crystal & symmetry & experimental value & method & mean atomic volume [A^3/atom] \\
\hline
YVO$_{4}$ & I4$_{1}$/amd, #141 & volume 13.28 Å³/atom (diffraction) & B3LYP & 13.6 \\
B2 YAg & - & volume 23.52 Å³/atom (diffraction) & optB86b-vdW & 23.4 \\
defect chalcopyrite HgGa$_{2}$Se$_{4}$ & - & - & MS2 & 25.9 \\
monoclinic KLuW$_{2}$O$_{8}$ & - & volume 12.78 Å³/atom (293 K, diffraction) & revPBE+D3 & 13.1 \\